{"formula": "Li2PdH3", "sg": "I4/mmm", "xc": "r²SCAN", "volume [Å³/atom]": 8}
{"formula": "wurtzite indium arsenide", "sg": "P63mc, #186", "lab value": "InAs (F-43m): volume 27.79 Å³/atom (diffraction)", "xc": "HSE06", "volume [Å³/atom]": 28}
{"formula": "Li2CuUO4", "sg": "I4/mmm, #139", "xc": "r2SCAN+U", "volume [Å³/atom]": 11}
{"formula": "barium trisulfide (BaS3)", "sg": "P21212, #18", "lab value": "volume 24.16 Å³/atom (diffraction)", "xc": "r2SCAN+rVV10", "volume [Å³/atom]": 27}
{"formula": "Ba2H2Te", "sg": "I4/mmm, #139", "xc": "r2SCAN+rVV10", "volume [Å³/atom]": 26}
{"formula": "LiGaSiTe4", "sg": "I-4", "xc": "r2SCAN+rVV10", "volume [Å³/atom]": 30}
{"formula": "Rb2SeCl4", "sg": "P4/mmm, #123", "xc": "r2SCAN+rVV10", "volume [Å³/atom]": 32}
{"formula": "Tl2Ag2ThTe4", "sg": "C2/m, #12", "xc": "r2SCAN+rVV10", "volume [Å³/atom]": 31}
{"formula": "Cs2SiAsP", "sg": "C2/m, #12", "xc": "r2SCAN+rVV10", "volume [Å³/atom]": 34}
{"formula": "tin(II) chloride fluoride (SnClF)", "sg": "Pnma, #62", "lab value": "volume 22.59 Å³/atom (diffraction)", "xc": "rev-vdW-DF2", "volume [Å³/atom]": 22}
{"formula": "calcium diazenide (CaN2)", "sg": "I4/mmm, #139", "xc": "r2SCAN+rVV10", "volume [Å³/atom]": 13}
{"formula": "ScIrH", "sg": "Pmma, #51", "xc": "r²SCAN", "volume [Å³/atom]": 12}
{"formula": "Lu2RhIr", "sg": "P4/mmm", "xc": "r²SCAN", "volume [Å³/atom]": 19}
{"formula": "Ca3Ni2N3", "sg": "I4/mmm, #139", "xc": "r²SCAN", "volume [Å³/atom]": 15}
{"formula": "TiNbSe3S3", "sg": "Pm, #6", "xc": "optB88-vdW", "volume [Å³/atom]": 20}
{"formula": "Cs3TlBr4", "sg": "Pmmm, #47", "xc": "r2SCAN+rVV10", "volume [Å³/atom]": 37}